We ran WC on Cu$_{2}$InScO$_{4}$ [P$\bar{3}$m1, no. 164] and found that its volume is 13.2 Å³ per atom.
We ran DFT-r2SCAN on Si$_{7}$Ge$_{3}$Sn$_{4}$ [R3m, no. 160] (pressurized to 4.5 GPa) and found that its volume is 23.1 Å³ per atom.
We ran DFT-PBE on Hf$_{2}$MoN$_{3}$ [P$\bar{3}$m1, no. 164] (-1.2% (0001) biaxial strain) and found that its volume is 11.1 Å³ per atom.
When GdFe$_{2}$BC [Cmcm, no. 63] is calculated with PBE+U, the formation energy is -0.23 eV per atom.
When Ag2Se [I4/mmm] is calculated with LDA (VWN), the calculated band gap is 0.00 eV. Measurements on Ag2Se (β) find a band gap of 0.07 eV.
We ran PET-OMat-S (machine-learned potential) on TiMo$_{3}$C$_{4}$ [P3m1, no. 156] and found that its volume is 12.1 Å³ per atom.
We ran SevenNet-0 (machine-learned potential) on CsLaCl$_{4}$ [R$\bar{3}$m, no. 166] (pressurized to 1.5 GPa) (remark: without LO-TO splitting) and found that its highest zone-center phonon frequency is 229 cm⁻¹.
We ran vdW-DF-cx on FeNi [R$\bar{3}$m, no. 166] and found that its net magnetic moment is 1.56 μB per atom. In experiments on FeNi (alloy, Fm-3m), the saturation moment per atom is 1.64 μB (magnetic induction).